Computed values

PBE gives ScCoC2H in Amm2 a ρ of 4.82 g cm⁻³, an energy relative to competing phases of 77 meV/atom, a cohesive energy E_c of 5.69 eV/atom and a D(E_F) of 0.19 per eV per atom.
r2SCAN gives NaCaZr2F11 in Cm a net spin moment of 0.00 μB/atom.
r²SCAN+rVV10 predicts that Co2(CO3)Br2 in C2 has a volume per atom of 16.1 Å^3/atom.
r2SCAN gives Ni3Ga4 in P4/mmm an incompressibility of 150 GPa.
r²SCANh gives Sr2CaTeO6 in Fm-3m a calculated band gap E_g of 5.33 eV. Experiment gives Sr2CaTeO6 (monoclinic double perovskite, P21/c) a band gap of 3.75 eV (ceramic, UV-vis diffuse reflectance).
r2SCAN gives MgRh2H6 in I4/mmm a volume per atom of 8.9 Å^3/atom.
r2SCAN gives KMgVO4 in P63 a net spin moment of 0.00 μB/atom.
RPBE predicts that Rh2CuSi in Fm-3m (compare: mixture) has a volume calculated with the RPBE functional of 13.04 Å^3/atom and an energy of formation E_f at the RPBE level of -0.513 eV/atom.
r²SCAN+U gives GaMoF6 in R-3 a ρ of 4.56 g cm⁻³ and an energy relative to competing phases of -5 meV/atom.
r2SCAN predicts that CaTm4C2O3 in R-3m has an enthalpy of formation of -2.29 eV/atom.
DD-RSH-CAM with spin-orbit coupling predicts that Rb2TlInH4 in Amm2 has a calculated excess of the smallest direct bandgap over the fundamental bandgap at the DD-RSH-CAM level of 0.02 eV.
r2SCAN gives Gd3Au4Cd in Im-3m a maximum atomic magnetic moment μ_max of 7.16 μ_B, a magnetisation μ_0M of 0.48 T, a Fermi-level spin polarization magnitude of 5 % and an energy of the lowest non-ferromagnetic order relative to the ferromagnetic state of -4.9 meV per magnetic atom.
r2SCAN predicts that NpAsSe in P21/m has a volume per atom of 23.7 Å^3/atom.
r²SCANh predicts that NaLa3CdO6 in R-3c has an enthalpy of formation of -2.91 eV/atom.
r2SCAN gives Li2TcCl6 in R-3 a ρ of 2.67 g cm⁻³, an energy relative to competing phases of -43 meV/atom and a cohesive energy E_c of 3.42 eV/atom.
r2SCAN gives La2YMn3P3O3 in Cmme an enthalpy of formation of -2.22 eV/atom.